Calculations on Co2 Fe3 Ni1 (P4/mmm, tetragonal) with DFT (PBEsol) yield an atomic volume of 11.0 A^3/atom.
With DFT (PBE), we obtain for BaCaLaAsO6 (F-43m) (remark: doubtful) a hole effective mass mh* harmonically averaged over directions of 1.671 m0.
With PET-OMat-S (machine-learned potential), we obtain for N1 Ti1 W1 (Pmn2₁, orthorhombic) a lowest Γ-point phonon frequency excluding acoustic modes (imaginary reported as negative) of 122.5 cm⁻¹.
With rev-vdW-DF2, we obtain for NbMo3Se8 (P-6m2) a theoretical density of 6.726 g/cm3, a nearest-neighbor distance averaged over all atoms of 2.557 angstrom, a lattice constant a of 3.339 angstrom, a cell parameter along the c axis of 25.88 angstrom and a ⟨d⟩ from the Nb site to its 6 NNs of 2.586 angstrom.
Calculations on As1 Ca3 F3 (Pm3̄m, cubic) with DFT (PBEsol) yield a Poisson's ratio (Voigt–Reuss–Hill average) of 0.220, a longitudinal sound speed in the polycrystalline material of 5.717 km/s, an aggregate shear-wave velocity VS of 3.427 km/s and a Debye temperature (elastic) of 405.5 K.
When WSe2 (P63/mmc) is measured, the volume is 20.15 Å³/atom (diffraction). With rVV10, we obtain for 2H-WSe₂ (P6₃/mmc, hexagonal) an atomic volume of 21.4 A^3/atom.
Calculations on As6 In7 P1 (R3m, rhombohedral) with DFT (PBE) yield a computed band gap of 0.00 eV.
Calculations on La1 N2 O1 Ta1 (Fmmm, orthorhombic) with DFT (PBE) (remark: doubtful) yield a hole effective mass mh* harmonically averaged over directions of 2.849 m0.
Calculations on VMoC (I-4m2) with PET-OMat-S (machine-learned potential) yield an atomic volume of 12.0 A^3/atom.
Calculations on LiBiO3 (R-3c) with DFT-LDA yield an electron effective mass of 0.56 m0.
Calculations on Ge1 O6 Sr2 Zr1 (Fm3̄m, cubic) with DFT (PBEsol) yield a ΔEf of -2.92 eV per atom.
Calculations on As3 Ga2 P1 Sb2 (Cm, monoclinic) with PET-OMat-S (machine-learned potential) yield a B0 of 46 GPa.